{"formula": "IrPdCuGa", "sg": "F-43m", "case": "-2% biaxial strain in the (001) plane", "xc": "rev-vdW-DF2", "computed E_g [eV]": 0.0}
{"formula": "Al2CO (aluminum monoxycarbide)", "sg": "No. 122", "xc": "rMS-RPBEl", "ΔH_f [eV/atom]": -1.2}
{"formula": "SnZnBa", "sg": "No. 12", "experimental value": "SnZnBa (P63/mmc): volume 31.37 Å³/atom (diffraction)", "xc": "DFT (PBEsol)", "remark": "doubtful", "cell volume per atom [A^3/atom]": 28}
{"formula": "CaBiS2Br", "sg": "C2/m", "case": "+3% biaxial strain in the (010) plane, other dimensions held", "xc": "DFT (PBEsol)", "lowest zone-centre optic mode frequency (negative when imaginary) [cm⁻¹]": 29.18, "mean high-frequency relative permittivity": 6.106, "direction-averaged n(0)": 2.471}
{"formula": "SrCaAu2P2", "sg": "P-3m1", "case": "on the lattice of SrCaAg2P2", "xc": "M05-2X", "computed E_g [eV]": 2.0}
{"formula": "InIr5", "sg": "No. 189", "case": "cell parameters taken from Pt5In", "xc": "DFT (PBEsol)", "ρλ figure of merit for c-axis transport [10⁻¹⁶ Ω m²]": 8.405}
{"formula": "Pt4S7Te", "sg": "No. 160", "xc": "PET-MAD-S 1.6 (machine-learned potential)", "cell volume per atom [A^3/atom]": 22}
{"formula": "GeSc2SeTe3", "sg": "R3m", "xc": "rVV10", "density of states within about 0.2 eV of the Fermi energy [states/eV per atom]": 0.177}
{"formula": "CoNi3Te4O4", "sg": "I4mm", "xc": "r2SCAN meta-GGA", "remark": "doubtful", "highest phonon frequency at q = 0 for the cell used in the calculation [cm⁻¹]": 592.3}
{"formula": "YCo2P2", "sg": "I4/mmm", "xc": "revTPSS", "remark": "doubtful: it includes the strain energy of another functional's geometry", "ΔH_f [eV/atom]": -1.1}
{"formula": "NiCuCaP2", "sg": "No. 119", "xc": "DFT (PBEsol)", "basal-plane ρλ [10⁻¹⁶ Ω m²]": 17.62, "ρλ figure of merit for c-axis transport [10⁻¹⁶ Ω m²]": 15.65, "Voigt-Reuss-Hill Poisson ratio ν_VRH": 0.243, "polycrystalline longitudinal elastic wave velocity v_l [km/s]": 6.503, "transverse wave speed c_T in a polycrystalline solid [km/s]": 3.788, "Debye temperature Θ_D from the average sound velocity [K]": 515.3}
{"formula": "MgKBN2", "sg": "No. 119", "xc": "EV93", "mean high-frequency relative permittivity": 3.194, "direction-averaged n(0)": 1.787}
{"formula": "B2AsSb", "sg": "R3m", "xc": "DFT-LDA", "computed E_g [eV]": 0.6}
{"formula": "Mg3AsBr3", "sg": "No. 6", "xc": "PET-OMAD-S+D3(BJ) (machine-learned potential)", "remark": "doubtful: it relaxed to a cell whose proportions differ from the given one's by over 8%", "bulk modulus B_0 [GPa]": 13}
{"formula": "Cu4RuHf", "sg": "No. 216", "xc": "SOGGA11", "cell volume per atom [A^3/atom]": 14}
{"formula": "LiSO3F (lithium fluorosulfonate)", "sg": "No. 12", "case": "+1.5% biaxial strain parallel to (001), zero out-of-plane strain", "xc": "HSE06+D3(BJ)", "remark": "without LO-TO splitting", "highest optical phonon frequency at Γ [cm⁻¹]": 1368}
{"formula": "Nb5VMo2", "sg": "C2", "case": "-3% uniaxial strain along [100]", "xc": "r2SCAN+rVV10", "cell volume per atom [A^3/atom]": 17}
{"formula": "Sc4Pt3", "sg": "R-3m", "xc": "SevenNet-l3i5 (machine-learned potential)", "cell volume per atom [A^3/atom]": 20}
{"formula": "BaMg3La2", "sg": "P4/mmm", "case": "-4.5% uniaxial strain along [110]", "xc": "HSE06 hybrid DFT", "lowest zone-centre optic mode frequency (negative when imaginary) [cm⁻¹]": 54.13}
{"formula": "PdAl2Se4", "sg": "P-42m", "xc": "r2SCAN meta-GGA", "ΔH_f [eV/atom]": -0.7}
{"formula": "Ti3ZrC4", "sg": "No. 221", "xc": "r2SCAN meta-GGA", "ΔH_f [eV/atom]": -1.0}
{"formula": "PbBa2F6", "sg": "No. 71", "case": "ε_biax = -0.8% in the (010) plane", "xc": "HSE06 hybrid DFT", "lowest zone-centre optic mode frequency (negative when imaginary) [cm⁻¹]": 19.29}
{"formula": "AgAsCO", "sg": "No. 11", "xc": "rVV10", "bulk modulus B_0 [GPa]": 14}
{"formula": "BaN6", "sg": "P21/m", "xc": "HSEsol+SOC", "computed E_g [eV]": 5.1}
{"formula": "LuLiC", "sg": "No. 216", "xc": "DFT (PBEsol)", "remark": "without LO-TO splitting", "highest optical phonon frequency at Γ [cm⁻¹]": 485}
{"formula": "InLaF6", "sg": "No. 225", "case": "ε_biax = +1% in the (001) plane", "xc": "DFT (PBEsol)", "cell volume per atom [A^3/atom]": 22}
{"formula": "Cu3FrS2", "sg": "No. 164", "xc": "BLYP+D4+SOC", "Debye temperature Θ_D from the average sound velocity [K]": 149.4}
{"formula": "PtTa2Zr2", "sg": "No. 139", "xc": "HSE06 hybrid DFT", "computed E_g [eV]": 0.0}
{"formula": "InIrCa2N", "sg": "No. 123", "xc": "r2SCAN meta-GGA", "cell volume per atom [A^3/atom]": 20}
{"formula": "1T-hafnium disulfide", "sg": "No. 164", "case": "-3% uniaxial deformation along [11-20]", "xc": "r2SCAN+D3(BJ)", "strain-induced change in total energy [meV per atom]": 10.05, "uniaxial stress (tension positive) [GPa]": -4.829}
{"formula": "Mg2Na2SbP", "sg": "No. 129", "case": "periodic 2/2 multilayer", "xc": "r2SCAN meta-GGA", "cell volume per atom [A^3/atom]": 24}
{"formula": "A-type Y2O3", "sg": "P-3m1", "case": "+3.6% shear strain between [0001] and [11-20]", "experimental value": "unstrained Y2O3 (bixbyite, Ia-3): band gap 5.5 eV", "xc": "r2SCAN meta-GGA", "computed direct band gap [eV]": 5.145}